- HfFeCoGa in F-43m: DFT (LDA) average volume per atom 12.7 Å³/atom
- InScCO in P6₃mc, hexagonal: DFT-PBEsol average volume per atom 13.6 Å³/atom
- Lu₂O₂Te in P-3m1, trigonal: DFT-r2SCAN average volume per atom 17.8 Å³/atom
- D03 AlFe₃, +3.6% biaxial strain in the (111) plane: DFT-r2SCAN average volume per atom 12.8 Å³/atom
- Mg3Y2Lu in P4/mmm: DFT-r2SCAN average volume per atom 27.1 Å³/atom
- InScTe₂ in Cm, monoclinic: DFT-r2SCAN average volume per atom 31.1 Å³/atom
- CrV₇ in P-4m2, tetragonal: r²SCAN+rVV10 average volume per atom 13.1 Å³/atom
- Fr₂GeCl₄ in I4/mmm, tetragonal: rMS-RPBEl average volume per atom 38.6 Å³/atom
- Al₄GaN₂As₃ in R3m, rhombohedral, +1.5% biaxial strain in the (0001) plane: DFT-PBEsol average volume per atom 17.8 Å³/atom
- Ruddlesden-Popper Ba2SnO4 in I4/mmm, -0.8% biaxial strain in the (001) plane: DFT-r2SCAN average volume per atom 16.3 Å³/atom [expt.: unstrained Ba2SnO4 (I4/mmm): volume = 16.17 Å³/atom (diffraction)]
- GaCo₆Mo in P4/mmm, tetragonal: DFT-r2SCAN average volume per atom 11.0 Å³/atom
- GaInAuCa in C2/m, monoclinic, at 3 GPa: HSE12 average volume per atom 20.9 Å³/atom
- LaPdCuZn in R3m, -2.4% biaxial strain in the (11-20) plane: DFT-HSE06 average volume per atom 19.9 Å³/atom
- LiKSeO₄ in F-43m, cubic: LAK average volume per atom 18.4 Å³/atom
- CuNiO2 in C2/m, -1% biaxial strain in the (001) plane: r²SCAN+rVV10 (remark: doubtful) average volume per atom 9.3 Å³/atom
- SnPd2Cu in Fm-3m: DFT (LDA) average volume per atom 14.7 Å³/atom
- MnP-type PdGe in Pnma, orthorhombic: DFT-HSE06 average volume per atom 16.0 Å³/atom [expt.: volume = 15.75 Å³/atom (diffraction)]
- cubic double perovskite NbAlSr₂O₆: N12-SX average volume per atom 11.7 Å³/atom
- CdK₂SiS₃Te in Cm, monoclinic: DFT-HSE06 average volume per atom 29.0 Å³/atom
- AlAu₃Ag in Cm, monoclinic: PET-OMAD-S (machine-learned potential) average volume per atom 16.4 Å³/atom
- Li₃PTe₄ in I-43m, cubic: DFT-r2SCAN average volume per atom 26.8 Å³/atom
- Ga2B2P3Sb in R3m: DFT-HSE06 average volume per atom 17.5 Å³/atom
- CsCl-type RuV: DFT-PBEsol average volume per atom 13.1 Å³/atom [expt.: volume = 13.37 Å³/atom (diffraction)]
- HgLiCsSe₂ in I-4m2, tetragonal: DFT-PBEsol average volume per atom 27.6 Å³/atom